compound & space group & case & experimental value & method & result \\
\hline
monoclinic potassium hexabromotellurate(IV) & P2$_1$/c, no. 14 & - & optical gap 2.17 eV (optical) & HSEsol & computed band-gap energy 2.89 eV \\
Lu$_2$BeO$_4$ & Pnma, no. 62 & - & - & DFT-r2SCAN & crystallographic density D$_x$ 8.14 g/cc; ΔE vs. competing phases 42 meV/atom; cohesive energy 6.97 eV atom⁻¹ \\
ordered CuTe$_{0.5}$S$_{1.5}$ & Cc, no. 9 & - & - & HSEsol & magnetic moment per atom 0.00 Bohr magnetons per atom \\
CaOs2Si2 & I4/mmm & - & - & DFT-PBE & magnetic moment per atom 0.00 Bohr magnetons per atom \\
Bi2CdSe4 & C2/m & - & - & r2SCAN+rVV10 & elastic shear modulus 15.6 GPa; Young's modulus E 41 GPa \\
Au$_2$In$_2$Sn & P6$_3$/mmc, no. 194 & - & - & DFT-r2SCAN & average volume per atom 23.4 Å3/atom \\
Cs$_2$CuF$_6$ & I4/mmm, no. 139 & - & Cs2CuF6 (Fm-3m): volume 19.41 Å³/atom (diffraction) & r2SCAN+rVV10 & average volume per atom 19.0 Å3/atom \\
Li$_4$CaEuPb$_2$ & R$\bar{3}$m, no. 166 & - & - & r2SCAN+rVV10 & formation energy from the elements -0.51 eV atom⁻¹ \\
RbNbF$_6$ (rubidium hexafluoroniobate(V)) & R$\bar{3}$, no. 148 & - & - & r2SCAN0 & average volume per atom 16.1 Å3/atom \\
CaSmCrO$_4$ & Cmc2$_1$, no. 36 & - & - & r2SCAN+U & crystallographic density D$_x$ 5.92 g/cc; ΔE vs. competing phases 44 meV/atom \\
KAlO$_2$ (potassium metaaluminate) & I$\bar{4}$2d, no. 122 & start: r²SCAN & - & GW (G0W0@r2SCAN) & computed band-gap energy 7.30 eV \\
Mn(OH)$_3$ (manganese trihydroxide) & P3, no. 143 & - & Mn(OH)3 (amorphous): formation enthalpy -212 kcal/mol (298 K) & r2SCAN+rVV10 & formation energy from the elements -1.43 eV atom⁻¹ \\